Simulation summary

At the MACE-MPA-0 (machine-learned potential) level, the (100) face of D023 HfAl3 (d_slab = 8.0 Å) shows a surface energy of 1.62 J/m². At the PBE+D3(BJ) level, TaMoS2Se2 (space group Cm) shows a computed band gap of 0.00 eV. At the PET-MAD-S 1.6+D3(BJ) (machine-learned potential) level, Hf3S4Se2 (space group C2/m) shows a volume of 23.4 Å³ per atom. According to PET-OMat-S (machine-learned potential), the (111) face of L12 MnZn3 (d_slab = 6.6 Å) (remark: not the ground state) has a surface energy of 1.04 J/m². At the PBE level, a (100) film of MnP (about 8 Å thick, with Te for the outermost P) shows a work function of 4.38 eV. At the SCAN level, a neutral Co-on-Si antisite defect (next to 4 Ni) in CoNi3Si8 (space group Pmmm) (24-atom simulation cell, with respect to the elemental phases) (remark: doubtful: it includes the strain energy of another functional's geometry) shows a defect formation energy of 0.80 eV. According to PW91, the (11-20) face of LaAuO2 (space group R-3m) (d_slab = 7.8 Å) (remark: doubtful: it includes the strain energy of another functional's geometry) has a surface energy of 0.62 J/m². At the PET-OMat-S (machine-learned potential) level, the (010) face of VW2CN2 (space group Amm2) (d_slab = 5.7 Å) shows a surface energy of 2.50 J/m². According to SCAN, the (001) face of diamond-cubic Ge (space group Fd-3m) (H-terminated 10.0 Å slab) has a computed smallest direct gap of 1.396 eV. At the vdW-DF2 level, the (010) face of TiVO4 (space group Cmmm) (d_slab = 13.2 Å) (remark: doubtful: it includes the strain energy of another functional's geometry) shows a surface energy of 0.42 J/m². At the WC level, TaS4 (space group P4/mcc) shows a volume of 18.4 Å³ per atom. According to PBEsol, Ti2FeCo2Ga (space group Cmcm) has a net moment of 0.37 μB per atom. At the r2SCAN level, neutral O at an interstitial site in TaMo3S8 (space group Pmm2) (24-atom simulation cell) shows a density of states within about 0.4 eV of the Fermi level of 0.209 states/eV per atom. At the PBE level, the (11-20) surface of CdZn2O3 (space group P3m1) (6.7 Å film) shows a surface energy of 0.66 J/m². At the revPBE level, the (100) face of beta-Ga2O3 (d_slab = 17.9 Å) shows an electron affinity of 4.55 eV. As measured, it has an electron affinity of 4 eV (single crystal, (100) face, photoemission spectroscopy). At the PBEsol0 level, zinc-blende GeC (space group F-43m) shows a computed band gap of 3.22 eV. According to PBEsol, the (0001) face of Fe2O3 (space group R-3c) (d_slab = 4.4 Å) (remark: doubtful) has a net moment of 0.25 μB per atom. At the PBE level, the neutral Sn vacancy (site 1 of 2) in Ag5CuSn2 (space group Pmm2) (32-atom simulation cell) shows a density of states within about 0.4 eV of the Fermi level of 0.304 states/eV per atom. According to PBEsol, the (110) face of NbP (space group I41md) (d_slab = 4.7 Å) has a mean distance to the nearest neighbour of 2.484 Å, a distance between the film's outermost nuclei of 3.775 Å and a shortest distance between two atoms of 2.451 Å. According to r2SCAN, the (11-20) face of beta-Zr2N2S (d_slab = 3.6 Å) has an electron affinity of 4.13 eV. At the rev-vdW-DF2 level, a free-standing 2D crystal of BiSbSeTe2 (space group C2/m) (layer count 2) shows a computed band gap of 0.41 eV. According to HSE06, the (110) face of B3 AlAs (d_slab = 4.0 Å) has an ionization potential of 6.12 eV. As measured, AlAs (F-43m) has an ionisation energy of 6 eV. According to PBEsol, the (001) face of rock-salt RbH (d_slab = 11.9 Å) has a distance between the film's outermost nuclei of 8.885 Å. According to r2SCAN, a neutral In-on-Ga antisite defect (site 2 of 2) in In2GaP3 (space group P3m1) (36-atom simulation cell) has a computed widest gap near the Fermi level of 1.043 eV and a computed gap between filled and empty levels of 1.043 eV. At the HSE06@PBE level, the (110) surface of zinc-blende MgSe (space group F-43m) (8.4 Å film) shows a computed smallest direct gap of 3.734 eV. In the lab, bulk MgSe (zincblende, F-43m) shows a band gap of 4.0 eV. At the PBE level, 1T-NiTe2 (space group P-3m1) shows a volume of 23.2 Å³ per atom. Experiment gives NiTe2 (P-3m1) a volume of 22.94 Å³/atom (diffraction). At the optB88-vdW level, a Hg dopant on a Li site (site 1 of 2) in Li2H2SeO5 (space group P21) (12.5% Hg-doped) (remark: doubtful: a missing or small moment may come from starting with too little spin, or none) shows a net spin moment of the cell of 0.000 μB and a largest spin moment on one atom of 0.000 μB. At the HSE06@PBE level, a Li dopant on a Na site in Na2CaOF2 (space group P4/mmm) (1 out of 8) shows a computed widest gap near the Fermi level of 3.816 eV and a computed gap between filled and empty levels of 3.816 eV. At the vdW-DF level, the (100) face of CaPd2As2 (space group I4/mmm) (d_slab = 8.6 Å) shows a density of states within about 0.2 eV of the Fermi level of 0.421 states/eV per atom. According to PBEsol, Sn2SSe (space group R-3m) has a volume of 25.0 Å³ per atom. At the LDA level, a free-standing 2D crystal of SnGeSe2 (space group Pmc21) (layer count 3) shows a cleavage energy of 0.47 J/m². According to revTPSS, GeSi2C2Sn (space group I-4m2) has a density of states within about 0.4 eV of the Fermi level of 0.147 states/eV per atom.